Crystal & Symmetry & Theory & Remark & E$_{form}$ [eV per atom] & experiment \\
\hline
Al1 N4 Sc3 & P-6m2, No. 187 & WC & doubtful: it includes the strain energy of another functional's geometry & -1.96 & - \\
Al2 Ga2 N1 Sb3 & Pm, No. 6 & PBEsol & - & -0.02 & - \\
Al2 As1 Ga4 N5 & P3m1, No. 156 & PBEsol & doubtful: it includes the strain energy of another functional's geometry & -0.63 & - \\
Co3 Ga3 In1 V9 & Pm, No. 6 & PBE & - & -0.13 & - \\
Hf1 Pt1 S2 Se2 & P3m1, No. 156 & r2SCAN+D3(BJ) & - & -1.09 & - \\
Co1 Fe2 Pt1 & R3m, No. 160 & PBE & - & 0.02 & - \\
Co1 Ni1 Pt2 & Pmmm, No. 47 & PBE & - & -0.10 & - \\
O3 Pd1 Pt3 Te1 & Pm, No. 6 & MACE-MPA-0 (machine-learned potential) & doubtful: it relaxed to a cell whose proportions differ from the given one's by over 8% & -0.29 & - \\
C1 Cr1 N1 Ti1 & Cm, No. 8 & LDA & doubtful: it includes the strain energy of another functional's geometry & -0.94 & - \\
Ge1 Se1 Sn2 Te2 & P3m1, No. 156 & PBEsol & - & -0.26 & - \\
Te1 Zn1 & P6$_{3}$mc, No. 186 & LAK & doubtful: it includes the strain energy of another functional's geometry & -0.58 & Te1 Zn1 (F-43m): formation enthalpy -117.57 kJ/mol \\
InBNP & P-6m2 & PBE+D3(BJ) & - & 0.41 & - \\
ScGaSe2Te & R3m & r2SCAN+D3(BJ) & - & -1.01 & - \\
Al1 Li1 Zn1 & P4mm, No. 99 & PET-MAD-S 1.6 (machine-learned potential) & - & -0.01 & - \\
Au1 B1 Si1 & P6$_{3}$/mmc, No. 194 & MACE-MPA-0 (machine-learned potential) & doubtful: it relaxed to a cell whose proportions differ from the given one's by over 8% & 0.45 & - \\
Ba1 Si2 & P6/mmm, No. 191 & PBEsol & - & -0.39 & Ba1 Si2 (Pnma): formation enthalpy -36.6 kcal/mol (298 K) \\
As1 Cd1 Te3 & C2/m, No. 12 & MACE-MPA-0 (machine-learned potential) & doubtful: it includes the strain energy of another functional's geometry & -0.04 & - \\
Bi2 Mn1 Ti5 & I4/mcm, No. 140 & PBE & - & -0.18 & - \\
Mo2FeB2 & Pmc21 & PBE & - & -0.45 & - \\
Ca1 Si2 & Fm-3m, No. 225 & SevenNet-0 (machine-learned potential) & - & 0.57 & Ca1 Si2 (6-layer polytype, R-3m): formation enthalpy -113.4 kJ/mol (powder, 298 K, Knudsen effusion mass spectrometry and microbalance) \\
Al1 Ga1 In2 Se6 & P-6m2, No. 187 & LAK & doubtful: it includes the strain energy of another functional's geometry & -0.58 & - \\
Ge3 N8 Zr3 & R3, No. 146 & PBEsol & doubtful & -0.71 & - \\
Hf1 O8 Si2 Zr1 & P-4m2, No. 115 & LAK & doubtful: it includes the strain energy of another functional's geometry & -3.15 & - \\
Ir3 Pt1 Sn4 & R3, No. 146 & PBEsol & - & -0.15 & - \\